Simulation summary

When CsI (Fm-3m, cubic) (+1.5% biaxial strain parallel to (001)) is calculated with PBE+D3(BJ)+SOC, the atomic volume is 58.6 Å³/atom. In the lab, unstrained CsI (Pm-3m) shows a volume of 47.62 Å³/atom (diffraction).

When SnPSe3 (P21/c) (-3% uniaxial strain along [100]) is calculated with PET-MAD-S 1.6 (machine-learned potential), the atomic volume is 26.4 Å³/atom. In experiments on unstrained SnPSe3 (P21/c), the volume is 25.25 Å³/atom (diffraction).